Ce3Si2S8Br (C2/c): theory against experiment

Volume
- measured: 23.59 Å³/atom (diffraction)
- calculated, r²SCAN: 24.03 Å³/atom

Density
- measured: 4.087 g/cm³ (monoclinic, single crystal, X-ray density)
- calculated, r²SCAN: 4.01 g/cm³

Band gap
- measured: 2.82 eV (monoclinic)
- calculated, r²SCAN: 0.96 eV
- calculated, HSE: 3.69 eV